Computed values

DFT-PBE gives intermetallic EuCo₂Al₉ (#191) (10 GPa) a maximum site-projected spin moment of 6.564 μB.
PBE+U predicts that the gadolinium ruthenium rhodium boride Gd₂Ru₃Rh₂B₄ (#55) has a maximum site-projected spin moment of 6.890 μB.
DFT-r2SCAN predicts that NaFeAs (sodium iron arsenide) (#129) (-3% equibiaxial strain in (001)) has a maximum site-projected spin moment of 2.451 μB. In experiments on unstrained NaFeAs (P4/nmm), the ordered moment is 0.17 μB (for Fe).
DFT-PBE gives CdMn2SiO6 (P-3m1) (remark: not the ground state) a maximum site-projected spin moment of 2.988 μB.
PBEsol+U gives CrTaO₄ (chromium tantalate) (#65) (-3% (001) biaxial strain, out-of-plane dimension fixed) a maximum site-projected spin moment of 2.685 μB.
PBE+U predicts that In2Mn4O9 (C2/m) has a maximum site-projected spin moment of 3.900 μB.
DFT-r2SCAN gives the cesium manganese nickel fluoride CsMnNiF₆ (#74) a maximum site-projected spin moment of 3.780 μB.
DFT-r2SCAN gives AgMnAsO₄ (#2) a maximum site-projected spin moment of 4.550 μB.
DFT-r2SCAN gives the rubidium cobalt tantalum oxide Rb₃Co₂Ta₃O₁₂ (#189) a maximum site-projected spin moment of 2.810 μB.
DFT-r2SCAN predicts that Cs₂CoSe₂O₆ (#12) has a maximum site-projected spin moment of 2.710 μB.
DFT (LDA) gives the nickel tin bromide NiSnBr₆ (#146) a maximum site-projected spin moment of 1.335 μB.
DFT-r2SCAN gives the strontium chromium nickel oxide Sr₃CrNiO₆ (#167) a maximum site-projected spin moment of 1.990 μB.
PBE+U predicts that CaCo₂Si₂O₈ (#1) has a maximum site-projected spin moment of 3.070 μB.
PBE+U gives NaCrO₂ (sodium chromite) (#12) a maximum site-projected spin moment of 2.796 μB.
WC predicts that the barium manganese antimonide BaMnSb₂ (#139) (4 GPa) has a maximum site-projected spin moment of 3.677 μB. Measurements on BaMnSb2 (I4/mmm) find an ordered moment of 3.95 μB (for Mn, at 4 K, by neutron diffraction, on a single crystal).
PBE+U predicts that EuB2C (Pbam) has a maximum site-projected spin moment of 6.680 μB.
PBEsol+U gives CoF₂ (cobalt fluoride) (#136) (-3.6% equibiaxial strain in (001)) a maximum site-projected spin moment of 2.737 μB, an energy difference ΔE with respect to the unstrained lattice of 15.01 meV per atom and an average in-plane stress (tensile positive) of -6.072 GPa. Experimentally, unstrained CoF2 (rutile, P42/mnm) has an ordered moment of 2.57 μB (powder, for Co, neutron diffraction).
PBE+U predicts that LiVTe₃O₁₂ (#3) has a maximum site-projected spin moment of 0.000 μB.
PBE+U predicts that the gadolinium thallium phosphide Gd₂TlP₂ (#36) has a maximum site-projected spin moment of 7.060 μB.
DFT-PBE predicts that BaCo₂AsPO₈ (#146) (-3% equibiaxial strain in (0001)) has a maximum site-projected spin moment of 2.574 μB, an energy difference ΔE with respect to the unstrained lattice of 12.85 meV per atom and an average in-plane stress (tensile positive) of -5.266 GPa.
DFT-r2SCAN gives the lithium copper iron fluoride LiCuFeF₆ (#102) a maximum site-projected spin moment of 4.270 μB.
DFT-PBE predicts that the barium cobalt tungsten sulfide Ba₂CoWS₆ (#225) (8 GPa) has a maximum site-projected spin moment of 0.993 μB.
DFT-r2SCAN gives CdCr₂Se₄ (cadmium chromium selenide) (#227) (at the lattice parameters of CdCr₂S₄) a maximum site-projected spin moment of 2.721 μB.
PW91 gives LiMnPO4 (Fdd2) (remark: not the ground state) a maximum site-projected spin moment of 4.572 μB and an energy relative to the Pnma phase of 39.06 meV per atom. When LiMnPO4 (Pnma) is measured, the ordered moment is 4.29 μB (for Mn).
DFT-r2SCAN predicts that SrCr₂B₂O₇ (#5) has a maximum site-projected spin moment of 2.740 μB.
DFT (LDA) gives Ti₃Co₃Ge₂Si (#189) (-1% equibiaxial strain in (0001)) a maximum site-projected spin moment of 0.000 μB.
DFT-r2SCAN gives the strontium niobium vanadium oxide Sr₂NbVO₇ (#36) a maximum site-projected spin moment of 0.000 μB.
DFT-PBE gives the vanadium iron silicide V₃Fe₂Si (#227) a maximum site-projected spin moment of 0.130 μB.
PBE+U predicts that Sr2GdTaO6 (P21/c) has a maximum site-projected spin moment of 6.840 μB.
DFT-PBEsol gives BaMoP2O8 (C2/m) (+2% uniaxial strain along [001]) a maximum site-projected spin moment of 1.669 μB, an energy difference ΔE with respect to the unstrained lattice of 1.212 meV per atom and a uniaxial normal stress (compression negative) of 1.597 GPa. Measurements on BaMoP2O8 (C2/m) find an ordered moment of 1.42 μB (for Mo, with a calculated covalent form factor, at 1.5 K, by neutron diffraction, on a powder).
DFT-r2SCAN gives a sheet of CrPCl a maximum site-projected spin moment of 2.673 μB.
DFT-r2SCAN gives Sr2Mn2VF12 (P-1) a maximum site-projected spin moment of 4.570 μB.